Task: estimate the HSE06+D3 result for rhombohedral C3H12GaN (space group R3m) (remark: doubtful).
Answer: mh* (harmonic average over directions) 2.349 m0

Task: estimate the HSE result for orthorhombic Ca3SiO (space group Imma) (-3% (010) biaxial strain).
Answer: computed minimum direct energy gap 0.292 eV
In experiments on unstrained Ca3SiO (Imma), the band gap is 0.87 eV (powder, diffuse reflectance).

Q: What does GGA-PBEsol give for monoclinic SrV2MoO8 (space group C2/m) (remark: doubtful: it relaxed to a cell whose proportions differ from the given one's by over 8%)?
A: The computed VBM–CBM gap is 0.0 eV.

Task: estimate the LDA result for tetragonal AgHBr2 (space group I4/mcm).
Answer: V/N 19 A^3/atom

Q: What does GGA-PBEsol give for orthorhombic magnesium silicon nitride (+1.6% strain along the [001] axis, no transverse cell relaxation)?
A: The electron effective mass is 0.35 m0.

Q: What does PBEsol+SOC give for cubic ReFeCoGe (space group F-43m)?
A: The density of states N(E) averaged over approximately EF ± 0.2 eV is 0.911 states/eV per atom, the maximum local spin moment is 1.587 μ_B and the largest magnitude of the atomic orbital moment μL is 0.100 μ_B.

Task: estimate the GGA-PBEsol result for tetragonal Pd2CuAl (space group P4/mmm) (using the Pd2CuIn cell parameters).
Answer: density of states N(E) averaged over approximately EF ± 0.2 eV 0.213 states/eV per atom and avg. Fermi velocity vF 5.531 10⁵ m/s

Q: What does GGA-PBEsol give for tetragonal Mn3Pd4In (space group I4/mmm) (at 8 GPa) (remark: not the ground state)?
A: The density of states N(E) averaged over approximately EF ± 0.2 eV is 0.467 states/eV per atom, the electron spin polarization in an energy window around EF is -32.95 %, the maximum local spin moment is 3.782 μ_B, the magnetocrystalline anisotropy energy (MAE, easy axis positive) is -0.067 meV atom⁻¹, the magneto-crystalline anisotropy energy (MAE) per volume (positive values favour an easy axis) is -0.756 MJ/m³ and the orbital part of the moment on the most strongly magnetic element is 0.013 μ_B.

Q: What does LDA give for tetragonal Sc4CoCu3 (space group P4/mmm) (-1.2% (001) biaxial strain) (remark: doubtful)?
A: The total magnetic moment per atom is 0.0 μB/atom.

Q: What does HSE give for rhombohedral InGa5B2P8 (space group R3m) (+0.8% uniaxial deformation along [0001])?
A: The computed minimum direct energy gap is 0.821 eV.

Task: estimate the OFR2 result for tetragonal LaTi2B2 (space group I4/mmm).
Answer: ΔHf -0.2 eV per atom

Task: estimate the r²SCAN result for tetragonal SrAuBi (space group I41md).
Answer: ΔHf -0.8 eV per atom